Simulation summary

When ramsdellite TiO2 (Pnma) (-1% biaxial strain in the (100) plane) is calculated with DFT-PBEsol, the strain-induced change in total energy is 1.774 meV per atom and the mean in-plane stress σ_∥ (positive = tensile) is -2.388 GPa.
We ran DFT-HSE06 on monoclinic zirconium oxide (#14) and found that its shortest Zr–neighbor distance in the first coordination shell is 2.049 Å and its longest Zr–X distance (X = first-shell neighbor) is 2.265 Å.
When trigonal NbMo2S3Se3 (#156) is calculated with rev-vdW-DF2, the V/N is 19.5 Å3/atom.
When hexagonal Ti4SnSiC2 (#187) (+0.5% uniaxial deformation along [11-20]) is calculated with DFT-PBEsol, the V/N is 13.6 Å3/atom.
We ran vdW-DF on Cd2HgS2Se (Imm2) and found that its V/N is 29.1 Å3/atom.
When orthorhombic HfNb2MoAs4 (#25) (at the lattice parameters of TaNb2MoAs4) is calculated with DFT-PBEsol, the calculated band gap is 0.00 eV.
We ran DFT-HSE06 on PuRuB4 (Cmmm) (+2% uniaxial strain along [010]) (remark: not the ground state) and found that its density of states within about 0.4 eV of the Fermi energy is 0.123 states/eV per atom, its spin polarisation in the vicinity of the Fermi level is 23.09 % and its largest local magnetic moment (spin contribution) is 4.431 Bohr magnetons.
When rhombohedral Pd2NiGe4 (#166) is calculated with SevenNet-l3i5 (machine-learned potential), the bulk modulus K is 107 GPa.
Measurements on Al2TiO5 (Cmcm) find a formation enthalpy of -629.9 kcal/mol (298 K). We ran DFT-PBEsol on β-Al2TiO5 (Cmcm) and found that its ΔE_f is -3.09 eV/atom.
As measured, unstrained SnTe (Fm-3m) has a volume of 31.11 Å³/atom (diffraction). We ran vdW-DF-cx on rock-salt SnTe (Fm-3m) (+1.5% uniaxial strain along [111]) and found that its V/N is 31.6 Å3/atom.
When hexagonal Ta3Nb5N8 (#187) (P-6m2 chemical order, 6% hetero-pairs) is calculated with DFT-r2SCAN, the V/N is 10.8 Å3/atom.
We ran DFT-HSE06 on trigonal Nb4W5 (#164) (remark: without LO-TO splitting) and found that its highest phonon wavenumber at q = 0 (without LO–TO splitting) is 249 cm⁻¹.